First-principles data

Calculations on LiZnNbO4 (space group P4122) (+1.6% uniaxial strain along [001], other dimensions held) with PBEsol yield an average distance from each atom to its closest neighbor of 1.937 Å, a min. Nb–1NN distance of 1.872 Å and a longest center-to-vertex distance in the Nb coordination polyhedron of 2.158 Å. Calculations on Al₂As₃B (space group #156) with PBEsol yield a calculated Eg (direct) of 0.172 eV. With PBE+rVV10L, we obtain for TaNbN2 (space group P-6) (remark: doubtful) a density of states within about 0.4 eV of the Fermi energy of 0.135 states/eV per atom. Calculations on Co₃Li₄MoP₄ (space group #38) with PBE yield a formation energy of -0.65 eV per atom. Calculations on GePdPtSi (space group #31) (-1% [001] uniaxial strain) with PBE yield a density of states within about 0.2 eV of the Fermi energy of 0.242 states/eV per atom, a strain energy per atom of 0.685 meV per atom and a uniaxial tensile stress (negative in compression) of -1.369 GPa. With PBE0@PBE, we obtain for FeSi-type RuSi (space group #198) (ε_biax = +1.5% in the (110) plane, all other strains zero) (remark: doubtful: the step to a band edge, which was taken from another method's bands, may not hold here) a calculated Eg (direct) of 0.972 eV. Measurements on unstrained RuSi (P213) find a band gap of 0.31 eV (activated resistivity). With PBE, we obtain for FeCoP (space group Pnma) a net magnetization of 0.68 μB/atom. With LAK, we obtain for Si₃Sn (space group #115) a volume of 24.0 Å3/atom. With PBE, we obtain for K2Ag2SeTe (space group P4mm) (remark: doubtful: it includes the strain energy of another functional's geometry) a formation energy of -0.62 eV per atom. Calculations on CuAlO2 (space group I4mm) (at 8 GPa) with rVV10+SOC yield a density of states within about 0.2 eV of the Fermi energy of 0.327 states/eV per atom and an average Fermi velocity of 3.117 10⁵ m/s. Calculations on Al₂Si₂Sr (space group #164) (+2% [0001] uniaxial strain) with r2SCAN yield a lowest zone-center optical phonon frequency (negative if imaginary) of 110.9 cm-1. With r2SCAN, we obtain for N₈Nb₇Ta (space group #25) ([010] axis strained by +4.5%, remaining dimensions unchanged) an average distance from each atom to its closest neighbor of 2.245 Å, a min. Ta–1NN distance of 2.231 Å and a longest center-to-vertex distance in the Ta coordination polyhedron of 2.241 Å. With PBE+D3(BJ), we obtain for a two-dimensional structure of GeO₄Sn an E_vac − E_VBM of 8.59 eV. With SevenNet-0 (machine-learned potential), we obtain for InO₃Sc (space group #12) a volume of 13.1 Å3/atom. Calculations on Nb₂O₁₀Zr₃ (space group #166) (P = 2 GPa) with PW91 (remark: doubtful) yield a density of states within about 0.4 eV of the Fermi energy of 0.495 states/eV per atom. Calculations on L12 MnPd₃ (space group #221) with PBEsol yield a volume of 14.4 Å3/atom. As measured, MnPd3 (I4/mmm) has a volume of 14.83 Å³/atom (diffraction).